Calculated properties

- bcc vanadium, -0.5% biaxial strain in the (001) plane: MEAM (force field) strain energy 0.499 meV/atom, average in-plane stress (tensile positive) -1.147 GPa
- MoNbAlC (P$\bar{6}$m2, No. 187): DFT (PBEsol) elastic tensor component C$_{33}$ 322.0 GPa, elastic tensor component C$_{44}$ 149.9 GPa, Poisson's ratio ν$_{H}$ in the Hill approximation 0.231, aggregate compressional wave velocity V$_{P}$ 7.262 km s⁻¹, transverse acoustic velocity v$_{T}$ in polycrystalline form 4.294 km s⁻¹, Debye temperature (elastic) 592.0 K
- copper gallium diselenide (CuGaSe$_{2}$) (R$\bar{3}$m, No. 166): WC (remark: doubtful: it includes the strain energy of another functional's geometry) E$_{f}$ -0.21 eV per atom; vs observed: CuGaSe2 (I-42d): formation enthalpy = -316.6 kJ/mol
- zinc oxide (ZnO), at 4 GPa: PBE+D3 volume 12.0 Å³/atom; vs observed: ZnO (P63mc) at ambient pressure: volume = 11.90 Å³/atom (293 K, diffraction)